DFT results

1. cubic trimolybdenum heptaantimonide in Im-3m, no. 229: DFT-r2SCAN bulk modulus 116 GPa [measured: bulk modulus 117 GPa (300 K, resonant ultrasound spectroscopy)]
2. tetragonal Ta4SiB(102) in P4/mcc, no. 124: DFT-r2SCAN work function 4.21 eV
3. Ni2Te3O8 in C2/c: Boltzmann equation in r2SCAN+U share of the lattice thermal conductivity that is tunnelling between modes at 300 K by the Boltzmann equation in r2SCAN+U 10.07 %, mean width of the phonons, as a share of their frequency, at 300 K by the Boltzmann equation in r2SCAN+U 2.22 %
4. orthorhombic LaCu2Sb2 in Cmcm, no. 63: r2SCAN+rVV10 density 7.66 g/cm³, energy above competing phases 54 meV/atom, cohesive energy 4.24 eV/atom, states at Fermi level 0.25 per eV per atom
5. cubic CdIn5S8 in F-43m, no. 216: phonons alone in r2SCAN, at 300 K mean free path of electrons at 300 K in r2SCAN, with any correction for spin-orbit coupling 2.9 nm, phonon-limited resistivity at 300 K in r2SCAN, with any correction for spin-orbit coupling 154.03 μΩ cm
6. Hf6FeGa2 in P-62m: DFT-r2SCAN density 12.19 g/cm³, energy above competing phases 33 meV/atom, cohesive energy 5.71 eV/atom, states at Fermi level 1.00 per eV per atom
7. tetragonal Cd2GeSe4 in I-4, no. 82: r2SCAN+rVV10 formation energy -0.55 eV per atom
8. orthorhombic SrRh3As2 in Imma, no. 74, start: r²SCAN: G0W0 from r2SCAN lifetime of electrons at 2 eV by G0W0 6.2 fs, inelastic mean free path of electrons at 2 eV by G0W0 1.87 nm, lifetime of holes at 2 eV by G0W0 5.7 fs, inelastic mean free path of holes at 2 eV by G0W0 0.9 nm, inelastic mean free path of electrons at 5 eV by G0W0 1.1 nm
9. cubic MnFe3 in Pm-3n, no. 223: DFT-r2SCAN bulk modulus 136 GPa
10. monoclinic BeSiAsP in Cc, no. 9: DFT-r2SCAN lattice thermal conductivity in its best direction at 300 K by the Boltzmann equation in r2SCAN 79.99 W/(m K)
11. cubic lithium hexaboride(211) in Pm-3m, no. 221: DFT-r2SCAN surface energy 1.45 J/m²
12. Zr2Ir3In2 in R-3m: DFT-r2SCAN volume 19.1 Å³ per atom
13. orthorhombic AgMg2InSe4 in Pmn2_1, no. 31, temperature: 300: DFT-PBEsol lattice thermal conductivity along c at 300 K by the Boltzmann equation in PBEsol 1.83 W/(m K)
14. tetragonal ordered Mg0.5Cd0.5Te in P-4m2, no. 115: strained cells' levels (r2SCAN, without spin-orbit coupling) electrons' deformation potential 3.9 eV
15. Cu3Au-type Ni3Pt: r2SCAN, from the optical spectrum plasma energy of the free electrons 7.00 eV
16. tetragonal trimanganese silicide in I4/mmm, no. 139: DFT-r2SCAN calculated band gap 0.00 eV [measured: Mn3Si (Fm-3m): band gap 0 eV (metallic, no gap)]
17. thortveitite-type dicalcium diarsenate in C2/m, no. 12: DFT-HSE06 calculated least direct gap 5.71 eV, calculated band gap with spin-orbit coupling 5.71 eV
18. orthorhombic Fe13Pt3 in Amm2, no. 38: Meep, on r2SCAN wire-grid extinction ratio at 248 nm 21.4 dB, wire-grid transmittance at 248 nm 46 %
19. rock salt hafnium monocarbide in Fm-3m, no. 225: r2SCAN+rVV10 calculated band gap 0.00 eV
20. monoclinic Ca3PdSi3 in C2/m, no. 12: DFT-r2SCAN shear modulus 43 GPa, Young's modulus 106 GPa
21. orthorhombic lanthanum orthotantalate in Cmc2_1, no. 36: perturbation theory (r2SCAN) electronic permittivity, as AMSET was given it 4.7
22. cubic Zr3In in Pm-3m, no. 221: r2SCAN+rVV10 volume 22.0 Å³ per atom [measured: volume 22.18 Å³/atom (diffraction)]
23. orthorhombic Zr3AlO in Cmcm, no. 63: phonons alone in r2SCAN, at 300 K mean free path of electrons at 300 K in r2SCAN 4.5 nm
24. triclinic CaNb4VO12 in P1, no. 1: r2SCAN+U bulk modulus 110 GPa